When a (11-20)-oriented surface of Co4Pd [R-3m, no. 166] (6.3 Å film) is calculated with HSEsol (remark: doubtful: the cells may be in different spin or electronic states, so their differences needn't come from the stated change), the net magnetic moment is 1.66 μB/atom.

We ran r2SCAN meta-GGA on cobalt dicyanamide [Pnnm, no. 58] and found that its largest spin moment on one atom is 0.930 μB. In the lab, CoC4N6 (Pnnm) shows an ordered moment of 2.67 μB (for Co, neutron powder diffraction).

When the neutral carbon self-interstitial (C_{i}) in CN4Y5 [R-3m, no. 166] (30-atom cell) is calculated with r2SCAN meta-GGA, the density of states within about 0.4 eV of the Fermi level is 0.104 states/eV per atom.

When mercury replacing copper (Hg_{Cu}) in CuSb3Sr2Zn2 [P63/mmc, no. 194] (1 in 6) is calculated with HSE06 hybrid DFT, the calculated gap between filled and empty levels is 0.000 eV.